DFT results

Within DFT-r2SCAN, trigonal YHf$_2$N$_3$ [P$\bar{3}$m1] (uniaxial ε_[0001] = +2%, ε$_⊥$ = 0) is found to have a mean NN distance of 2.291 angstrom, a shortest bond length from Hf to its first coordination sphere of 2.248 angstrom and a longest Hf bond length in the first coordination shell of 2.311 angstrom.

orthorhombic Co$_3$Al$_2$Ge$_2$ [Immm] was studied in DFT-PBEsol, where its K$_0$ equals 166 GPa.

tetragonal Ti$_3$Mn$_2$Pd [P4/mmm] was studied in DFT-PBEsol, where its cell volume per atom equals 13 Å³/atom.

rhombohedral GeBi$_2$Te$_4$ [R$\bar{3}$m] (uniaxial ε_[1$\bar{1}$00] = +1.5%, ε$_⊥$ = 0) was studied in rVV10 (remark: without LO-TO splitting), where its highest phonon wavenumber at q = 0 (without LO–TO splitting) equals 137 1/cm. As measured, unstrained GeBi2Te4 (R-3m) has a highest zone-centre phonon of 159.8 cm⁻¹ (single crystal, 4 K, Raman scattering).